Zr4GaC2P (P-6m2) by r2SCAN meta-GGA → cell length a 3.407 Å, cell length c 13.07 Å
ZrSnS4 (Imma), (110) surface, slab thickness = 5.1 Å by DFT-LDA → electron affinity χ 5.06 eV
Sb3AsTe3 (C2/m), neutral Sb-on-As antisite, supercell size: 42 atoms, reference: pure elements by HSE06+D3(BJ) (remark: doubtful: it includes the strain energy of another functional's geometry) → defect formation energy -0.50 eV
Zr6In2N (Fm-3m) by PET-OMAD-S (machine-learned potential) → shear modulus (VRH average) 41.85 GPa, E_Hill 111.9 GPa, C11 153.0 GPa, C12 94.78 GPa, C44 53.40 GPa, polycrystalline Poisson's ratio ν (Hill average) 0.337
FeRh5Ga4 (P4/mmm) by HSE06 hybrid DFT → near-Fermi-level density of states (DOS, window half-width ≈ 0.2 eV) 0.260 states/eV per atom, degree of spin polarisation around E_F -17.63 %, maximum atom-resolved spin moment 3.701 Bohr magnetons
CsK2Au2 (Cmc2_1) by PET-MAD-S 1.6 (machine-learned potential) → formation energy -0.25 eV per atom
HfTiAl2 (P4/mmm), neutral Ti-on-Hf antisite, 32-atom host supercell by DFT (PBEsol) → near-Fermi-level density of states (DOS, window half-width ≈ 0.4 eV) 0.821 states/eV per atom
ZrCuGa (F-43m), (110) surface, 12.5 Å film by MS-B86bl (remark: doubtful: it includes the strain energy of another functional's geometry) → surface energy 1.97 J m⁻²
AgInSn (F-43m), In-site Ga, 1 out of 8 by DFT-LDA (remark: doubtful: it includes the strain energy of another functional's geometry) → energy of substitution 0.20 eV
Zr3Ir (I-42m), (101) surface, slab thickness = 12.5 Å by HISS → vacuum work function 3.83 eV
Rh3In2S2 shandite by mBEEF → formation energy -0.57 eV per atom
Cu3Si (Pm-3m), (111) surface, slab thickness = 10.4 Å by HSE03 → calculated VBM–CBM gap 0.00 eV
Sn2HgS3 (I4/mmm), (110) surface, slab thickness = 11.5 Å by vdW-DF-cx → electron affinity χ 4.04 eV
La2PbI2 (P-3m1), sheet, 2 monolayers by DFT-LDA → valence band maximum below the vacuum level 4.68 eV
CsI2Br (Pnma), (001) surface, slab thickness = 14.5 Å by TM → valence band maximum below the vacuum level 6.09 eV
cassiterite (SnO2), O-site Ge, 6.25% Ge doping by HSE06 hybrid DFT → calculated largest gap near E_F 1.194 eV, calculated HOMO-LUMO gap 0.788 eV [measured: undoped SnO2 (rutile, P42/mnm): band gap = 3.6 eV (single crystal)]
Ca2RuH6 (Fm-3m) by r²SCANh → calculated VBM–CBM gap 3.66 eV
IrAl3 (Pnma), Al-site Si (site 1 of 2), 1 out of 24 by r2SCAN meta-GGA (remark: doubtful: it relaxed to a cell whose proportions differ from the given one's by over 8%) → near-Fermi-level density of states (DOS, window half-width ≈ 0.4 eV) 0.186 states/eV per atom
CaLaYAg (P4mm), (110) surface, slab thickness = 7.7 Å by r2SCAN meta-GGA → ⟨d_NN⟩ 3.132 Å, separation of the film's two opposite outermost atomic planes 5.235 Å, minimum interatomic distance 2.977 Å
CdI2-type SiS2 by rVV10 → atomic volume 18.7 A^3/atom [measured: SiS2 (I-42d): volume = 21.34 Å³/atom (diffraction)]
chalcopyrite AgGaSe2 (I-42d), Ag-site Ir, 1 out of 8 by r2SCAN meta-GGA (remark: doubtful: the moment doesn't fit the electron count, so bands are partly filled on this k-mesh) → calculated HOMO-LUMO gap 0.000 eV
RhPtSi (F-43m), Al substituting for Pt, 1 in 8 by HISS → near-Fermi-level density of states (DOS, window half-width ≈ 0.4 eV) 0.176 states/eV per atom
CaMn4Ge6 (I-42m), (001) surface, slab thickness = 8.7 Å by HSEsol → near-Fermi-level density of states (DOS, window half-width ≈ 0.2 eV) 0.383 states/eV per atom, degree of spin polarisation around E_F -33.59 %, maximum atom-resolved spin moment 3.498 Bohr magnetons
Sc3UCo6Ge2 (P3m1) by SevenNet-0 (machine-learned potential) → isotropic aggregate V_S 1.915 km s⁻¹, Debye temperature from elastic constants 264.7 K
Ru3PtGeSi3, (110) film, ≈11 Å thick, Si → Pb substitution at the outermost Si sites by HSE06 hybrid DFT → vacuum work function 3.93 eV
Pt7In (Fm-3m), Hg substituting for In, 1 in 4 by DFT (PBEsol) (remark: doubtful) → energy of substitution 1.31 eV
LaAu2Ag2 (I4/mmm), (100) surface, slab thickness = 6.0 Å by DFT (PBEsol) → vacuum work function 3.66 eV
MgCu2Se2, (11-20) film, about 8 Å thick (on the ordered crystal's own axes) by DFT-LDA → valence band maximum below the vacuum level 5.05 eV
Cd2OS (Cm), (010) surface, 5.8 Å film by DFT (PBEsol) → electron affinity χ 4.51 eV
Cu4ZnHgGe2Se6Te2 (Amm2) by r2SCAN meta-GGA → avg. distance from Zn to its 4 NNs 2.555 Å
high-pressure UO3, (100) surface, slab thickness = 5.2 Å by PBEsol+U → electron affinity χ 4.81 eV
CoVO4 (C2/m) by r2SCAN meta-GGA (remark: doubtful) → m_e* 1.45 m_e